1. rhombohedral Ga2SeS (space group R3m): DFT (r2SCAN) volume 24.1 Å³/atom
2. orthorhombic Y3SrSi4 (space group Pmmn): DFT (r2SCAN) volume 23.1 Å³/atom
3. Ba2LuZrHO5 (space group Pmc21): DFT (r2SCAN) volume 15.3 Å³/atom
4. cubic ZnCa3O (space group Pm-3m): DFT (r2SCAN) volume 22.2 Å³/atom
5. tetragonal AlIn2K2CsSe6 (space group I4cm): r²SCAN+rVV10 volume 28.8 Å³/atom
6. cubic titanium nickel tin (space group F-43m): LAK volume 18.0 Å³/atom [measured: volume = 17.47 Å³/atom (diffraction)]
7. tetragonal molybdenum(VI) oxide (space group P4bm): r²SCAN+U volume 14.6 Å³/atom [measured: MoO3 (Pnma): volume = 12.68 Å³/atom (293 K, diffraction)]
8. cubic Al2Ni6Sc3 (space group Im-3m): DFT (r2SCAN) volume 14.2 Å³/atom
9. BeSe (space group P42/mnm): r²SCAN+rVV10 volume 17.8 Å³/atom
10. orthorhombic Zr4Ge2Bi (space group Cmce): DFT (r2SCAN) volume 21.2 Å³/atom
11. triclinic Ir7MnLa16O48 (space group P-1): DFT (r2SCAN) volume 14.6 Å³/atom
12. hexagonal ScRbO2 (space group P6_3/mmc): DFT (r2SCAN) volume 14.6 Å³/atom [measured: volume = 14.63 Å³/atom (diffraction)]
13. orthorhombic MgRb2SiS4 (space group Fddd): hybrid DFT (HSE06) volume 29.8 Å³/atom
14. β-SnS (space group Cmcm): r²SCAN+rVV10 volume 23.9 Å³/atom [measured: SnS (Pnma): volume = 24.54 Å³/atom (diffraction)]
15. cubic AlNiLu2 (space group Fm-3m): DFT (r2SCAN) volume 19.9 Å³/atom
16. tetragonal GaCu2BTe4 (space group I-4): r²SCAN+rVV10 volume 24.1 Å³/atom